We ran PBEsol on tetragonal barium lead oxide and found that its volume is 15.6 Å^3/atom. Experimentally, BaPbO3 (C2/m) has a volume of 15.47 Å³/atom (diffraction).
We ran rVV10 on SrK2O2 [C2/m, No. 12] and found that its maximum phonon frequency at Γ (simulation cell) is 373.9 cm^-1.
We ran optB88-vdW on Au2SnIn [Fm-3m] and found that its volume is 22.2 Å^3/atom.
We ran MS0 on Hf2TiO6 [C2/m, No. 12] and found that its electron band mass is 1.91 m0.
We ran BEEF-vdW on 1T-silicon ditelluride (-2% uniaxial strain along [11-20]) and found that its min. optical phonon freq. at Γ (imag. as negative) is 77.19 cm^-1.
When BeCd2STe2 [Cm, No. 8] is calculated with r²SCAN, the electron band mass is 0.15 m0.
We ran PET-OMAD-S (machine-learned potential) on Ni2PtAg3Bi6 [R-3, No. 148] and found that its min. optical phonon freq. at Γ (imag. as negative) is 48.43 cm^-1.
When ScCuSe2 [Pnma, No. 62] is calculated with PBEsol (remark: without LO-TO splitting), the ω_max(Γ) is 287 cm^-1.
We ran LDA on Rb4KH5 [R-3m, No. 166] (-2% biaxial strain in the (0001) plane) and found that its volume is 23.0 Å^3/atom.
When TaZrV2N4 [Pmm2, No. 25] is calculated with HSE12s, the volume is 9.9 Å^3/atom.
We ran AM05 on SnSi2Ge3 [P3m1, No. 156] (-0.5% biaxial strain in the (0001) plane) and found that its DOS near E_F (about ±0.2 eV) is 0.088 states/eV per atom, its strain energy E_s is 0.590 meV atom⁻¹ and its avg. in-plane stress (+ = tension) is -0.752 GPa.
When Rb3TlCl4 [I4/mmm, No. 139] is calculated with PET-OMat-S (machine-learned potential), the K_0 is 15 GPa.
When CaCu2GaGe [I4mm] is calculated with PBEsol, the volume is 17.1 Å^3/atom.
We ran HISS on HfPtZn2 [Fm-3m, No. 225] and found that its calculated energy gap is 0.00 eV.
We ran r²SCAN on Ba2MgIn3 [Cm, No. 8] and found that its ΔH_f is -0.54 eV atom⁻¹.
We ran MACE-MPA-0 (machine-learned potential) on HfV2B6 [P6/mmm] (remark: without LO-TO splitting) and found that its ω_max(Γ) is 999 cm^-1.
We ran r2SCAN-L on Ge2PtS6 [C2/m, No. 12] (remark: doubtful: it includes the strain energy of another functional's geometry) and found that its ΔH_f is -0.37 eV atom⁻¹.
We ran AM05+SOC on HfTaCu [I4mm, No. 107] and found that its calculated energy gap is 0.00 eV.
We ran r²SCAN on HfAlSi [P-62m] and found that its e-ph resistivity at 300 K (I ∥ ab) is 60.41 μΩ cm, its ρ_c (phonon-limited, 300 K) is 53.86 μΩ cm, its EPC constant λ is 0.863 and its electronic mean free path at T = 300 K is 3.828 nm.
When Zn2Sn3O8 [C2/m, No. 12] is calculated with r²SCAN, the mean electronic dielectric constant ε_∞ is 3.937 and the isotropically averaged refractive index n(λ → ∞) is 1.984.
When La2Al2TeSe3 [Pm, No. 6] (on the lattice of La2Ga2TeSe3) is calculated with BLYP, the calculated energy gap is 0.31 eV.
We ran MACE-MPA-0 (machine-learned potential) on wolframite-type gallium orthotantalate (remark: without LO-TO splitting) and found that its ω_max(Γ) is 796 cm^-1.
We ran PBEsol on Ta5Pt [C2/m, No. 12] (+0.75% biaxial strain in the (100) plane) and found that its volume is 17.3 Å^3/atom.
When K5H4Cl [Immm, No. 71] (on the lattice of Rb5H4Cl) is calculated with PBEsol (remark: without LO-TO splitting), the ω_max(Γ) is 620 cm^-1.